According to r²SCAN, Ca2AsCl (space group R-3m) has an electronic dielectric permittivity ε_el (r2SCAN meta-GGA) of 5.24.
According to r2SCAN+rVV10, YZnPSe (space group P63mc, No. 186) has a formation energy with respect to competing phases of 31 meV/atom.
At the r²SCAN level, ZrCo2Be2 (space group I4/mmm, No. 139) shows an energy by which FM order is favored over the best competing order of -14 meV per magnetic atom.
At the GGA-PBE level, cotunnite-type barium bromide shows a magnetic moment per atom of 0.00 Bohr magnetons per atom.
At the r²SCAN level, BaRh2Zn3 (space group Cmcm, No. 63) shows a ρ_calc of 7.71 g/cm3, an atomisation energy per atom of 3.32 eV per atom and an electronic DOS g(E_F) of 0.36 per eV per atom.
At the r²SCAN level, Li2CaCo2N2 (space group Cmmm, No. 65) shows a formation energy of -0.52 eV per atom.
According to r²SCAN, BeB12C2 (space group R-3m, No. 166) has a magnetic moment per atom of 0.00 Bohr magnetons per atom.
According to r2SCANh, Sr2SnSiO6 (space group Fm-3m) has a formation energy of -2.75 eV per atom.
According to G0W0@r2SCAN, cubic perovskite rubidium magnesium fluoride (space group Pm-3m, No. 221) (start: r²SCAN) has a minimum direct gap from r²SCAN-based G₀W₀ of 12.38 eV and an offset of the smallest direct gap above the band gap in G0W0 starting from r2SCAN of 0.15 eV.
At the r2SCAN+rVV10 level, ThSb (space group Fm-3m) shows a volume per atom of 32.0 Å3/atom. As measured, ThSb (Fm-3m) has a volume of 31.52 Å³/atom (diffraction).
According to r²SCAN, PdBi (space group Pm-3m, No. 221) has a magnetic moment per atom of 0.00 Bohr magnetons per atom.
According to r2SCAN+rVV10, neptunium tetrachloride (space group I41/amd, No. 141) has a formation energy of -2.18 eV per atom. Measurements on NpCl4 (I41/amd) find a formation enthalpy of -987.5 kJ/mol (298 K, solution calorimetry in HCl).